First-principles data

When Li2RuOsO6 (R3) is calculated with r2SCAN, the atomic volume is 9.7 Å^3/atom. When Mn3Se2S4 (P3m1) is calculated with r²SCAN+rVV10 (remark: the magnetic order is undecided), the magnetization M is 1.00 μ_B/atom. When Lu2Re2Si2C (C2/m) is calculated with r2SCAN, the atomic volume is 16.4 Å^3/atom. We ran r2SCAN on KCr3O8 (C2/m) and found that its heat of formation is -2.06 eV per atom. When delta-triphosphorus pentanitride (C2/c) is calculated with PBE, the heat of formation is 0.08 eV per atom. Experimentally, P3N5 (phase not stated) has a formation enthalpy of -71.4 kcal/mol (298 K). We ran r2SCAN on Cs2CrSe2 (Immm) and found that its atomic volume is 34.0 Å^3/atom. When HoRhCuSi2 (I-4m2) is calculated with r2SCAN (remark: 4f moments left out), the magnetization M is 0.00 μ_B/atom. When Rb3Mn2Pd2F12 (Pmm2) is calculated with r²SCAN+U (remark: the magnetic order is undecided), the largest atom-resolved magnetic moment is 3.97 μB, the μ_0M is 0.35 T, the magnitude of the spin polarization at the Fermi level is 100 % and the magnetic energy difference ΔE = E_other − E_FM (lowest-energy other order) is 0.0 meV per magnetic atom. We ran r2SCAN on SrBiTe (Pmn21) (remark: the crystal is unstable) and found that its reaction energy for loss of tellurium as a solid is 1.58 eV per atom. When L12 titanium trialuminide is calculated with r2SCAN, the heat of formation is -0.41 eV per atom. Experiment gives TiAl3 (I4/mmm) a formation enthalpy of -145.2 kJ/mol, or -0.37622 eV/atom (from fcc Al and alpha-Ti). We ran r²SCAN+U on VO2F (vanadium dioxyfluoride) (P31) and found that its mass density is 3.53 g/cc and its E_hull (compound itself excluded from the hull) is -13 meV/atom. When Pm2O3 (C2/m) (gap: HSE06, wavelength: 589, thickness: 500) is calculated with an independent-particle absorption spectrum (PBE, shifted to HSE06's gap), the V-number is 39.7. When KCuO (I41/amd) is calculated with r2SCAN, the heat of formation is -1.00 eV per atom. When HgTe (mercury telluride) (Pnma) is calculated with r²SCAN+D4, the mass density is 8.14 g/cc and the E_hull (compound itself excluded from the hull) is 80 meV/atom. As measured, HgTe (coloradoite, F-43m) has a density of 8.07 g/cm³ (natural mineral). When BaSrLu2O5 (Cmcm) is calculated with r2SCAN, the magnetization M is 0.00 μ_B/atom. When Ba2GeSe4 (P21/m) is calculated with PBE, the atomic volume is 31.9 Å^3/atom. As measured, Ba2GeSe4 (P21/m) has a volume of 30.72 Å³/atom (diffraction). We ran HSE06 on KLaTi2O6 (I-42m) and found that its calculated minimum direct energy gap is 3.44 eV, its mass density is 5.23 g/cc and its E_hull (compound itself excluded from the hull) is 47 meV/atom. We ran r²SCAN+U on Fe4SiO5(PO4)F (C2) and found that its largest atom-resolved magnetic moment is 3.85 μB, its μ_0M is 0.00 T and its magnetic energy difference ΔE = E_other − E_FM (lowest-energy other order) is -47 meV per magnetic atom. When OsIrB (P213) is calculated with PBE, the atomic volume is 12.2 Å^3/atom. When Na3BeAlSi2O8 (P21212) is calculated with r2SCAN, the mass density is 2.69 g/cc, the E_hull (compound itself excluded from the hull) is -11 meV/atom and the cohesion energy is 5.67 eV per atom. Measurements on it find a density of 2.4 g/cm³ (orthorhombic, single crystal, measured density). We ran r²SCAN+rVV10 on KCuHfSe3 (Cmcm) and found that its mass density is 6.13 g/cc, its E_hull (compound itself excluded from the hull) is -28 meV/atom and its cohesion energy is 4.60 eV per atom. When Cs2PtAs2 (Cmcm) is calculated with PBE, the heat of formation is -0.33 eV per atom. We ran a Pourbaix diagram (r²SCAN+U, with tabulated energies of ions and oxides) on MnPtO4 (I41md) (pH: 7) and found that its Gibbs free energy relative to the stable Pourbaix phases at 1.23 V and pH 7 is 0.02 eV per atom, its mole fraction of constituent elements other than O and H leached or evolved as gas at 1.23 V, pH 7 is 0.0 % and its PBR based on oxygen-containing solid products (pH 7, 1.23 V) is 1.0. We ran r2SCAN on Ti3Fe9Ge4 (Pm-3m) and found that its magnetization M is 0.13 μ_B/atom. When NiZnSb2 (P-3m1) is calculated with r2SCAN, the atomic volume is 19.7 Å^3/atom. When Fe2WBr12 (P-31m) is calculated with r²SCAN+rVV10, the largest atom-resolved magnetic moment is 3.91 μB, the μ_0M is 0.00 T and the magnetic energy difference ΔE = E_other − E_FM (lowest-energy other order) is -10 meV per magnetic atom. When CoNiPt2 (P4/mmm) is calculated with r2SCAN, the magnetization M is 0.95 μ_B/atom. We ran r2SCAN on LuMn4Si2 (Cmmm) and found that its mass density is 7.11 g/cc, its E_hull (compound itself excluded from the hull) is 36 meV/atom, its cohesion energy is 4.20 eV per atom and its total DOS at the Fermi energy is 0.33 per eV per atom. When RbNa5O3 (I-4m2) is calculated with r2SCAN, the heat of formation is -1.26 eV per atom. When BaSr5O6 (Cmmm) (start: r²SCAN) is calculated with G0W0@r²SCAN, the lowest direct E_g^QP (G0W0 from r2SCAN) is 4.66 eV and the E_g,dir − E_g (G0W0 on r2SCAN) is 0.00 eV. When La2CoO2Se2 (P42/nmc) is calculated with r2SCAN, the magnetization M is 0.00 μ_B/atom. When Ba5Al9 (R-3m) is calculated with r2SCAN, the heat of formation is -0.28 eV per atom.